According to GFN1-xTB (tight binding), TiSe₃ (titanium triselenide) (Cmcm) ((010) plane strained biaxially by +2.4%, remaining dimensions unchanged) has a calculated bandgap energy of 0.00 eV. At the HSE06 level, Pb3CdSSe3 (Imm2) shows a calculated bandgap energy of 1.34 eV. According to DSH, brannerite-type zinc metavanadate has a calculated bandgap energy of 4.40 eV. As measured, it has a band gap of 2.09 eV (powder, diffuse reflectance). At the HSE06 level, NbCoCu₄ (F-43m) (ε_biax = +1.5% in the (001) plane) shows a calculated bandgap energy of 0.00 eV. At the HSE12 level, Ti₂HfS₄Se₂ (Cm) (2 GPa) shows a calculated bandgap energy of 0.83 eV. At the HSE06 level, Lu₂Rh₅B₄ (Fmmm) shows a calculated bandgap energy of 0.00 eV. At the r2SCAN level, Li₃AsO₄ (lithium arsenate) (P-43n) (ε_biax = +3% in the (001) plane) shows a calculated bandgap energy of 4.66 eV. At the AM05+SOC level, MnNi₆Zn (P4/mmm) shows a calculated bandgap energy of 0.00 eV. At the HSE06 level, Hf₂ZrSiO₈ (P-42m) shows a calculated bandgap energy of 5.61 eV. At the LDA level, Ti₂N₂Se (P6₃/mmc) (at the lattice parameters of Hf₂N₂Se) shows a calculated bandgap energy of 0.00 eV. According to rev-vdW-DF2+SOC, MgSe (magnesium selenide) (P6₃/mmc) has a calculated bandgap energy of 1.89 eV. Measurements on MgSe (zinc blende, F-43m) find a band gap of 4.05 eV (300 K). According to HSE06, TiSe (titanium monoselenide) (Pnma) (ε_biax = -3.6% in the (001) plane) has a calculated bandgap energy of 0.00 eV. According to WC, Mg₂Al₆N (Fm-3m) has a calculated bandgap energy of 0.00 eV. At the HSE06 level, RbNaPb₂Bi₂ (P3m1) (at the lattice parameters of RbNaPb₂Sb₂) (remark: doubtful: the gap is so narrow that the bands may be crossed or inverted) shows a calculated bandgap energy of 0.14 eV. At the PBEsol level, FeCoPb (P6₃/mmc) shows a calculated bandgap energy of 0.00 eV. At the LDA level, MgSbSe₃ (R-3) shows a calculated bandgap energy of 0.84 eV. At the GW (G0W0@HSE06) level, Ge₂SeTe (Pmn2₁) shows a calculated bandgap energy of 0.79 eV. At the HSE06 level, CaGa (Pnma) shows a calculated bandgap energy of 0.00 eV. At the HSE06 level, Pb₂SnZnSe₄ (P4/mmm) shows a calculated bandgap energy of 0.22 eV. According to HSE06, La₃Pt₂N₃P₂ (I4/mmm) has a calculated bandgap energy of 0.00 eV. According to HSE06, CsScZnF₆ (P312) has a calculated bandgap energy of 7.87 eV. According to HSE06, LiH₃N₃C₃O₃Cl (R3m) has a calculated bandgap energy of 6.39 eV. According to HSE06, CsHTe (P2₁/m) has a calculated bandgap energy of 3.39 eV. At the LDA level, C8H6I4 (P-1) (at 3 GPa) shows a calculated bandgap energy of 1.88 eV. According to PBEsol, UPd2Ga3 (P6/mmm) (remark: not the ground state) has a calculated bandgap energy of 0.00 eV. According to PBEsol, Mn₃Ta₅ (P4/mmm) has a calculated bandgap energy of 0.00 eV. At the r2SCAN level, K₂Sn₂O₅ (C2/m) shows a calculated bandgap energy of 1.91 eV. According to TASK, VRh (P4/mmm) (-1% uniaxial strain along [100]) has a calculated bandgap energy of 0.00 eV. According to DD-r2SCANH, Ba₂PbTeO₆ (C2/m) has a calculated bandgap energy of 3.82 eV. At the revPBE0 level, SrAu₂GeO₄ (I222) (-3% [010] uniaxial strain) shows a calculated bandgap energy of 2.01 eV. At the r2SCAN level, CrNbF6 (P4/mmm) (no spin) shows a calculated bandgap energy of 0.00 eV. At the HSE06 level, Ba₂Ag₂Te₂Se (C2/m) shows a calculated bandgap energy of 1.98 eV.